DFT results

Q: What does r2SCAN+SOC give for a (001)-oriented surface of BaPdSn (space group P213, cubic) (film thickness 10.6 Å)?
A: The vacuum work function is 3.24 eV.

Task: estimate the SevenNet-l3i5 (machine-learned potential) result for BeZn2Hg2Te5 (space group P1, triclinic).
Answer: V/N 30.8 A^3/atom

Q: What does HSE06 give for the (11-20) surface of RbNbCl6 (space group R-3m) (19.2 Å film)?
A: The ionization potential is 8.27 eV.

Task: estimate the r2SCAN+rVV10 result for MoTlOCl4 (space group C2).
Answer: directional harmonic mean hole mass ⟨1/m_h*⟩⁻¹ 1.087 m_e and max. atomic spin moment m_s 0.467 Bohr magnetons

Task: estimate the r2SCAN result for a (11-20)-oriented surface of InGa3N2Sb2 (space group R3m, rhombohedral) (film thickness 5.7 Å).
Answer: electron affinity (EA) 4.57 eV

Task: estimate the HSE06 result for a neutral Ag vacancy in Ca3Pd2Ag (space group P4/mmm, tetragonal) (vs. pure elements, 24 atoms/cell) (remark: doubtful: it includes the strain energy of another functional's geometry).
Answer: formation energy 0.63 eV

Task: estimate the HSEsol result for a (100)-oriented film of CsAgBr2 (~10 Å thick, outermost Ag replaced by Au).
Answer: ionization potential 6.44 eV

Task: estimate the PBEsol result for Ta at the Ti position in HfTi4C5 (space group I4/m, tetragonal) (1 in every 12 substituted).
Answer: density of states within about 0.4 eV of the Fermi energy 0.184 states/eV per atom

Task: estimate the PBEsol result for the (10-11) surface of MgZrO3 (space group R-3) (8.8 Å film).
Answer: surface energy γ 1.48 J m⁻²

Task: estimate the HSEsol result for a (001)-oriented surface of Mg8PdAu2 (space group Immm, orthorhombic) (film thickness 18.7 Å) (remark: doubtful: it includes the strain energy of another functional's geometry).
Answer: surface energy γ 1.04 J m⁻²

Task: estimate the MS-B86bl result for Ca4InSnGe4 (space group P4/m, tetragonal).
Answer: density of states within about 0.4 eV of the Fermi energy 0.404 states/eV per atom

Task: estimate the r2SCAN result for a (110)-oriented surface of Sc6N5 (space group C2/m, monoclinic) (film thickness 9.1 Å).
Answer: density of states within about 0.2 eV of the Fermi energy 0.532 states/eV per atom

Task: estimate the BLYP result for a (110)-oriented surface of B2 RhZn (film thickness 10.5 Å).
Answer: vacuum work function 4.33 eV

Q: What does HISS give for a neutral Si vacancy (next to 5 Si, 3 Ti and 2 V) in TiV2Si6 (space group C222, orthorhombic) (periodic cell with 36 atoms)?
A: The density of states within about 0.4 eV of the Fermi energy is 0.287 states/eV per atom.

Task: estimate the PBEsol result for the (010) surface of HgZnS2 (space group Pna21) (4.0 Å film).
Answer: ionization potential 5.98 eV

Task: estimate the optB88-vdW result for a neutral Ga vacancy (site 2 of 2) in Ba2InGa3 (space group Fmmm, orthorhombic) (periodic cell with 24 atoms).
Answer: density of states within about 0.4 eV of the Fermi energy 0.654 states/eV per atom

Task: estimate the PET-OMAD-S (machine-learned potential) result for Ti11PdIr4 (space group C2, monoclinic) (middle dopant pair).
Answer: defect–defect interaction energy (negative if attractive) 0.125 eV

Task: estimate the PBEsol result for Sr2Ni4MgZn5 (space group Cmmm, orthorhombic).
Answer: density of states within about 0.4 eV of the Fermi energy 0.511 states/eV per atom, G_VRH 39.55 GPa, polycrystalline Young's modulus (Hill) 102.3 GPa, highest Gamma-point phonon wavenumber of the calculated cell 323.4 cm-1, ΔH_mix relative to SrNi2Zn3 (P6/mmm) and SrNi2Mg3 (P6/mmm) -2.332 meV/atom and isotropic Poisson ratio (VRH) 0.294

Task: estimate the HSE06 result for a (101)-oriented surface of Rb2TeAt6 (space group I4/m, tetragonal) (film thickness 6.7 Å).
Answer: nearest-neighbor distance averaged over all atoms 3.219 angstrom, slab thickness between the outermost nuclei 3.712 angstrom and shortest interatomic distance d_min 3.044 angstrom

Q: What does LDA give for a two-dimensional crystal of AuPS2 (space group Pm, monoclinic) (1-layer)?
A: The ΔH_f is -0.08 eV/atom.

Task: estimate the AM05 result for Al at the Si position (site 1 of 2) in keatite (silicon(IV) oxide) (space group P43212, tetragonal) (1 in every 12 substituted) (remark: doubtful: it includes the strain energy of another functional's geometry).
Answer: substitutional energy 2.21 eV

Q: What does PBEsol give for the (11-20) surface of GdPtP (space group P-6m2) (10.3 Å film)?
A: The nearest-neighbor distance averaged over all atoms is 2.548 angstrom, the slab thickness between the outermost nuclei is 8.462 angstrom and the shortest interatomic distance d_min is 2.333 angstrom.

Q: What does r2SCAN give for Co4Pt5Cu (space group Cm, monoclinic)?
A: The magnetic moment is 0.97 Bohr magnetons per atom.

Q: What does OFR2 give for a (10-11)-oriented surface of ZrTa2Ir2Ga2 (space group R-3m, rhombohedral) (film thickness 11.1 Å)?
A: The density of states within about 0.2 eV of the Fermi energy is 0.740 states/eV per atom.

Task: estimate the B3LYP result for chalcopyrite magnesium silicon arsenide.
Answer: calculated largest gap near E_F 2.585 eV and calculated electronic gap between occupied and empty levels 2.585 eV
In the lab, it shows a band gap of 1.83 eV.

Q: What does HSE06 give for CrWCN (space group P3m1, trigonal) (remark: doubtful: it includes the strain energy of another functional's geometry)?
A: The ΔH_f is 0.04 eV/atom.

Task: estimate the PBEsol result for Ni at the Ru position (next to 6 Ru and 8 Zr) in Zr2Ru3In (space group P4/mmm, tetragonal) (1 in every 12 substituted).
Answer: substitutional energy 0.41 eV

Task: estimate the PBEsol result for the (11-20) surface of IrRhNi2Al4 (space group R-3m) (6.2 Å film).
Answer: surface energy γ 1.76 J m⁻²

Task: estimate the r2SCAN+rVV10 result for Zr at the Mo position (next to 3 Se and 3 Te) in Mo2Se3Te (space group P3m1, trigonal) (1 in every 8 substituted) (remark: doubtful: it includes the strain energy of another functional's geometry).
Answer: substitutional energy -0.76 eV

Task: estimate the HSE06+D3(BJ) result for TiSn2S4Te2 (space group Cm, monoclinic) (remark: doubtful: the cell and its end members may not have kept one structure).
Answer: ΔH_mix relative to Ti3S4Te2 (C2/m) and Sn3S4Te2 (C2/m) 46.88 meV/atom

Q: What does r2SCAN give for Pd at the Sn position in alpha-PbO2-type tin(IV) oxide (space group Pbcn, orthorhombic) (1 in every 8 substituted)?
A: The calculated largest gap near E_F is 1.802 eV and the calculated electronic gap between occupied and empty levels is 1.802 eV.
In experiments on SnO2 (Pbcn), the band gap is 3.74 eV (film, optical transmission).

Task: estimate the HSE06 result for CoCr2SSe3 (space group P1).
Answer: density of states within about 0.4 eV of the Fermi energy 0.059 states/eV per atom and max. atomic spin moment m_s 2.815 Bohr magnetons